Simulation summary

Q: What does DFT-r2SCAN give for the (11-20) surface plane of Al3CoRhRu (#156) (film thickness 4.1 Å)?
A: The vacuum work function is 4.77 eV.

Q: What does DFT-PBEsol give for the (110) surface of V3Cr (P4/mmm) (6.2 Å film)?
A: The density of states within about 0.2 eV of the Fermi energy is 1.473 states/eV per atom.

Q: What does vdW-DF3-opt2 give for the point defect As_Se in Zn3Se2Te (#119) (1 out of 10) (remark: doubtful: it includes the strain energy of another functional's geometry)?
A: The ΔE_sub is 1.76 eV.

Task: estimate the DFT-r2SCAN result for InPd3Nb12 (#47).
Answer: density of states within about 0.4 eV of the Fermi energy 1.036 states/eV per atom

Task: estimate the r2SCAN-L result for CuAlSeS (P-4) (remark: doubtful: it includes the strain energy of another functional's geometry).
Answer: formation energy per atom -0.82 eV atom⁻¹

Task: estimate the DFT-PBEsol result for the (010) surface plane of Y4N2S2Se (#12) (film thickness 3.8 Å).
Answer: CBM depth below vacuum 3.20 eV

Q: What does DFT-r2SCAN give for the point defect Ag_Nb in NbLaBa2O6 (#12) (1 out of 4)?
A: The theoretical maximum gap around the Fermi energy is 1.743 eV and the theoretical energy gap between occupied and unoccupied states is 1.002 eV.

Q: What does DFT-PBEsol give for a neutral Mo interstitial in SrMo2Si2C (P4/mmm) (24-atom cell, from the pure elements)?
A: The formation energy E_f is 4.22 eV.

Task: estimate the PET-OMat-S+D3(BJ) (machine-learned potential) result for InGa7Al2As2Sb8 (Pm).
Answer: longitudinal sound velocity vl (polycrystalline) 4.097 km s⁻¹, shear sound speed (polycrystalline) 2.297 km s⁻¹ and Debye characteristic temperature from elastic data 249.8 K

Q: What does DFT-PBEsol give for the neutral point defect N_i in SnGa2ZnN4 (#25) (32-atom supercell, referenced to the pure elements)?
A: The formation energy E_f is 3.48 eV.

Task: estimate the HISS result for CuBa2Ge2O7 (#113) (remark: doubtful).
Answer: theoretical maximum gap around the Fermi energy 4.815 eV

Q: What does PET-OMat-S (machine-learned potential) give for GaAl3Hf8N4 (#166)?
A: The formation energy per atom is -1.07 eV atom⁻¹.

Task: estimate the DFT-r2SCAN result for Sn3Ag2Au3 (#193) (remark: without LO-TO splitting).
Answer: maximum zone-center phonon frequency (no LO-TO splitting) 150 1/cm

Q: What does AM05 give for the neutral point defect H_i in PtTaSSe3 (#156) (24-atom supercell)?
A: The density of states within about 0.4 eV of the Fermi energy is 0.380 states/eV per atom.

Q: What does DFT-PBEsol give for Ag2GeS3 (#9)?
A: The volume per atom is 21.6 Å³/atom.
As measured, Ag2GeS3 (Cmc21) has a volume of 22.06 Å³/atom (diffraction).

Q: What does DFT-PBEsol give for a (100) film of Au6AgIn2 (about 9 Å thick, with Sn for the outermost In)?
A: The vacuum work function is 4.52 eV.

Task: estimate the rMS-RPBEl result for the (11-20) surface of RuPt (P-6m2) (6.9 Å film).
Answer: vacuum work function 4.83 eV

Q: What does DFT-r2SCAN give for the point defect S_Cl (site 2 of 2) in RbCl (#160) (with 12.5% sulfur)?
A: The length of lattice vector a is 4.623 Å, the cell parameter along the c axis is 23.73 Å, the average distance from the impurity site to the 6 nearest atoms is 3.362 Å and the ΔV/V (per-atom volumes) is 1.358 %.

Task: estimate the DFT-r2SCAN result for the (110) surface of SrPt2In3 (Cmcm) (6.7 Å film).
Answer: surface formation energy 0.71 J/m^2

Task: estimate the revPBE0 result for P substituting for C (site 3 of 8) in Ti3Si5C8 (Pm) (1 in 16).
Answer: cell spin magnetic moment 1 Bohr magnetons and max. atomic spin moment ms 0.273 Bohr magnetons

Q: What does DFT-PBEsol give for a (110)-cut slab of Rb2TeO2F4 (t_film ≈ 10 Å, surface ∥ parent {10-10}_hex, Cs replacing the outermost Rb)?
A: The CBM depth below vacuum is 2.23 eV.

Q: What does DFT-PBEsol give for ZnIr3V2 (#123)?
A: The C33 is 342.6 GPa, the C44 is 146.1 GPa, the Poisson's ratio from the Hill-averaged bulk and shear moduli is 0.304, the longitudinal sound velocity vl (polycrystalline) is 5.258 km s⁻¹, the shear sound speed (polycrystalline) is 2.788 km s⁻¹ and the Debye characteristic temperature from elastic data is 389.6 K.

Q: What does DFT-r2SCAN give for a (110)-cut slab of GaAgPd2 (roughly 8 Å in thickness, outermost Ag sites occupied by Cd)?
A: The vacuum work function is 4.44 eV.

Task: estimate the DFT-HSE06 result for the point defect Ir_Ta (site 2 of 2) in Ta4SrO11 (#182) (1 out of 8).
Answer: theoretical energy gap between occupied and unoccupied states 2.233 eV, cell spin magnetic moment 2 Bohr magnetons and max. atomic spin moment ms 0.988 Bohr magnetons